DFT results

DFT-r2SCAN gives LaNiNb2O7Cl in P4/mmm a lattice constant a of 3.851 Å, a lattice constant c of 11.88 Å, a density of 5.004 g/cm³ and a mean distance to the nearest neighbour of 2.048 Å. DFT-r2SCAN gives TaW5Mo in Fmm2 (-1.5% biaxial strain in the (001) plane) a lattice constant a of 3.131 Å, a lattice constant b of 4.443 Å, a lattice constant c of 31.87 Å, a density of 17.92 g/cm³, a mean distance to the nearest neighbour of 2.718 Å and a shortest distance from Ta to its first shell of neighbours of 2.718 Å. DFT-r2SCAN gives Ag2HgGeS2Te2 in Aem2 a lattice constant a of 8.647 Å, a lattice constant b of 8.803 Å, a lattice constant c of 11.58 Å, a density of 6.090 g/cm³ and a mean distance to the nearest neighbour of 2.477 Å. DFT-HSE06 gives Pb2MgSe3 in Immm (+2% biaxial strain in the (001) plane) a lattice constant a of 4.226 Å, a lattice constant b of 6.159 Å, a lattice constant c of 12.54 Å, a density of 6.875 g/cm³, a mean distance to the nearest neighbour of 2.882 Å and a shortest distance from Se to its first shell of neighbours of 2.785 Å. DFT-r2SCAN predicts that HfRh5 in Cmmm (-1.5% biaxial strain in the (100) plane) has a lattice constant a of 3.925 Å, a lattice constant b of 11.56 Å, a lattice constant c of 3.812 Å, a density of 13.30 g/cm³, a mean distance to the nearest neighbour of 2.689 Å and a shortest distance from Hf to its first shell of neighbours of 2.736 Å. DFT-r2SCAN gives Sc3Y2Ga2N7 in R3m (+1.2% biaxial strain in the (0001) plane) a lattice constant a of 3.276 Å, a lattice constant c of 54.13 Å, a density of 5.448 g/cm³, a mean distance to the nearest neighbour of 2.267 Å, a shortest distance from Y to its first shell of neighbours of 2.360 Å and a longest distance from Y to its first shell of neighbours of 2.387 Å. DFT-r2SCAN gives Hf4Co2Cu in R-3m a lattice constant a of 4.432 Å, a lattice constant c of 21.28 Å, a density of 12.32 g/cm³, a mean distance to the nearest neighbour of 2.638 Å, a shortest distance from Co to its first shell of neighbours of 2.597 Å and a longest distance from Co to its first shell of neighbours of 3.097 Å. DFT-r2SCAN predicts that Ba4Pd4Li3AgZn4 in R3m has a lattice constant a of 9.009 Å, a lattice constant c of 16.79 Å, a density of 5.764 g/cm³ and a mean distance to the nearest neighbour of 2.740 Å. DFT-r2SCAN gives LaTi2B2 in I4/mmm a lattice constant a of 3.935 Å, a lattice constant c of 11.12 Å, a density of 4.941 g/cm³ and a mean distance to the nearest neighbour of 2.473 Å. DFT-HSE06 gives ordered Rb0.5K0.5CO in Cmcm (+3% uniaxial strain along [010]) a lattice constant a of 5.744 Å, a lattice constant b of 13.35 Å, a lattice constant c of 5.729 Å, a density of 2.729 g/cm³, a mean distance to the nearest neighbour of 1.778 Å and a shortest distance from O to its first shell of neighbours of 1.300 Å. DFT-r2SCAN gives La6UO12 in R-3 (+0.5% biaxial strain in the (0001) plane) a lattice constant a of 10.53 Å, a lattice constant c of 9.955 Å, a density of 6.584 g/cm³, a mean distance to the nearest neighbour of 2.268 Å, a shortest distance from La to its first shell of neighbours of 2.365 Å and a longest distance from La to its first shell of neighbours of 2.811 Å. Experimentally, unstrained La6UO12 (R-3) has a = 10.468, c = 9.982 Å (diffraction). DFT-r2SCAN predicts that CuCo5 in Cmmm (+1.5% biaxial strain in the (100) plane) has a lattice constant a of 3.546 Å, a lattice constant b of 10.21 Å, a lattice constant c of 3.670 Å, a density of 8.955 g/cm³, a mean distance to the nearest neighbour of 2.441 Å and a shortest distance from Co to its first shell of neighbours of 2.406 Å. DFT-HSE06 predicts that ordered Cs0.5K1.5S in P-4m2 has a lattice constant a of 5.406 Å, a lattice constant c of 7.642 Å, a density of 2.337 g/cm³ and a mean distance to the nearest neighbour of 3.289 Å. DFT-r2SCAN gives Bi2RuTiO6 in R-3m (at 3 GPa) a lattice constant a of 5.434 Å, a lattice constant c of 14.69 Å, a density of 8.789 g/cm³, a mean distance to the nearest neighbour of 2.042 Å, a shortest distance from Ru to its first shell of neighbours of 2.049 Å and a longest distance from Ru to its first shell of neighbours of 2.049 Å. DFT-HSE06 gives stannite Cu2ZnSiTe4 (+3% uniaxial strain along [110]) a lattice constant a of 6.079 Å, a lattice constant c of 11.78 Å, a density of 5.577 g/cm³, a mean distance to the nearest neighbour of 2.574 Å, a shortest distance from Si to its first shell of neighbours of 2.544 Å and a longest distance from Si to its first shell of neighbours of 2.554 Å. Experiment gives unstrained Cu2ZnSiTe4 (stannite, I-42m) a density of 5.77 g/cm³ (300 K, X-ray). Experiment gives unstrained Cu2ZnSiTe4 (tetragonal, I-42m) a = 5.961, c = 11.789 Å. DFT-r2SCAN predicts that MoW6 in C2/m has a lattice constant a of 18.22 Å, a lattice constant b of 4.481 Å, a lattice constant c of 2.747 Å, a density of 17.85 g/cm³, a mean distance to the nearest neighbour of 2.744 Å and a β of the conventional cell of 95.80 °.